First-principles data

formula & space group & case & experiment & functional & B$_0$ [GPa] \\
\hline
body-centered orthorhombic BeH$_2$ & - & - & - & PBE & 23 \\
dwornikite (NiSO$_4$·H$_2$O) & - & - & bulk modulus = 63.4 GPa (single crystal, single-crystal XRD in a diamond-anvil cell to 2.3 GPa) & revTPSS & 62 \\
hexagonal CuH & #186 & - & bulk modulus = 72 GPa (wurtzite, powder, equation of state from earlier experiment) & AM05 & 125 \\
AlB2-type VB$_2$ & - & - & bulk modulus = 286 GPa & revTPSS & 302 \\
cubic CdTe & - & - & bulk modulus = 42 GPa (cubic ZnS type, mean cation polyhedral modulus, equals crystal's by symmetry) & PBEsol, Reuss's bound at 300 K, on the crystal relaxed again in that & 40 \\
triclinic NaSi$_3$BO$_8$ & #2 & - & bulk modulus = 68.7 GPa (triclinic feldspar, B ordered in T1o, high-pressure powder X-ray diffraction) & r2SCAN, Reuss's bound, as under hydrostatic pressure & 70 \\
hcp Hf & P63/mmc & - & bulk modulus = 109 GPa & OFR2 & 114 \\
rock salt TmTe & - & 4f in valence & bulk modulus = 46 GPa & LDA+U & 46 \\